Computed values

| Formula | Symmetry | System | expt. | Method | Remark | Result |
|---|---|---|---|---|---|---|
| GaInS₂ | R-3m | - | - | MACE-MPA-0 (machine-learned potential) | - | Hill-averaged shear modulus GH 17.90 GPa; Hill Young's modulus EH 48.20 GPa; elastic stiffness constant C11 92.28 GPa; elastic stiffness constant C12 45.95 GPa; elastic stiffness constant C13 29.98 GPa; elastic stiffness constant C33 78.54 GPa |
| BiHf₂NaO₆ | Imm2 | under uniaxial strain of +1% in the [001] direction | - | evGW0@PBEsol | - | computed band gap 4.42 eV |
| L12 Ag₃In | - | - | volume 17.79 Å³/atom (diffraction) | PBEsol+SOC | - | volume per atom 17.7 A^3/atom |
| GaIn₂La₃ | P-3m1 | under uniaxial strain of +0.75% in the [11-20] direction | - | HSE06 hybrid DFT | without LO-TO splitting | highest optical phonon frequency at Γ 147 1/cm |
| Ag₂Au₂O₄PbSn | C2 | biaxially strained by -1% in the (001) plane | - | r2SCAN meta-GGA | - | min. optical phonon freq. at Γ (imag. as negative) 24.92 1/cm |
| Hf₄ScTi | Amm2 | biaxially strained by +1.2% in the (100) plane | - | TM | - | volume per atom 21.6 A^3/atom |
| Au₂BaPbTe₄ | I222 | - | - | rev-vdW-DF2 | - | volume per atom 35.0 A^3/atom |
| Al₄GaInN₄P₂ | Cm | - | - | MS2 | - | average DOS within approximately ±0.4 eV of the Fermi level 0.062 states/eV per atom |
| K2PbSe2O8 | R-3m | -2.4% biaxial strain in the (11-20) plane | - | TPSSh | - | computed band gap 4.72 eV |
| Au₄ScZn | P-1 | - | - | HSE03 | - | average DOS within approximately ±0.4 eV of the Fermi level 0.331 states/eV per atom |
| As₂Fe₂Rb | I4/mmm | - | - | HSE06 hybrid DFT | - | average DOS within approximately ±0.4 eV of the Fermi level 0.451 states/eV per atom; spin polarization near the Fermi level 40.52 %; highest spin moment of any atom 2.554 Bohr magnetons |
| MoN₆Ti₅ | P-62m | - | - | optB88-vdW | - | average DOS within approximately ±0.4 eV of the Fermi level 0.567 states/eV per atom; spin polarization near the Fermi level 0.86 %; highest spin moment of any atom 0.509 Bohr magnetons |
| SSeTe₂Zn₄ | Cm | under uniaxial strain of +1.5% in the [010] direction | - | Stillinger-Weber (force field) | without LO-TO splitting | highest optical phonon frequency at Γ 405 1/cm |
| LuInC3N6 | R3 | - | - | r2SCAN meta-GGA | - | calculated density 4.236 g/cm3; average nearest-neighbour interatomic distance 1.409 Å; lattice parameter a 6.173 Å; lattice parameter c 14.61 Å; mean interatomic distance between lutetium and its 6 nearest neighbouring atoms 2.308 Å; mean interatomic distance between indium and its 6 nearest neighbouring atoms 2.262 Å |
| MoPt₂ | Immm | under uniaxial strain of -1% in the [100] direction | - | HSE06 hybrid DFT | - | min. optical phonon freq. at Γ (imag. as negative) 112.5 1/cm |
| HfMgZn₄ | P6/mmm | - | - | PET-OMAD-S (machine-learned potential) | without LO-TO splitting | highest optical phonon frequency at Γ 268 1/cm |
| As₂BaCrNi | I-4m2 | at 12 GPa | - | HSE06 hybrid DFT | doubtful | net spin moment 0.40 μ_B/atom |
| NaLiSn2Br6 | R3 | - | - | r2SCAN meta-GGA | without LO-TO splitting | highest optical phonon frequency at Γ 216 1/cm |
| PtS₆SnTi | R3 | biaxially strained by -2.4% in the (0001) plane | - | r2SCAN+D3(BJ) | - | lattice parameter a 5.977 Å; lattice parameter c 17.69 Å; calculated density 5.043 g/cm3; average nearest-neighbour interatomic distance 2.401 Å; d_min(S–first shell) 2.383 Å; longest S bond length in the first coordination shell 2.556 Å |
| Sn3GeSi6 | R3m | - | - | SCAN+rVV10 | doubtful: the gap is so narrow that the bands may be crossed or inverted | computed min. direct gap 0.130 eV |
| zinc-blende beryllium sulphide | - | under uniaxial strain of -1% in the [110] direction | - | r2SCAN+D3(BJ) | - | volume per atom 14.2 A^3/atom |
| Cd₄SSe₂Te₃Zn₂ | P1 | biaxially strained by +2% in the (100) plane | - | Stillinger-Weber (force field) | - | volume per atom 29.0 A^3/atom |
| Al₂Br₆Ra | R3 | - | - | MS1 | - | me* 2.19 m0 |
| YWN3 | Cmcm | - | - | r2SCAN meta-GGA | - | mean high-frequency relative permittivity 7.410; directionally averaged long-wavelength refractive index 2.722 |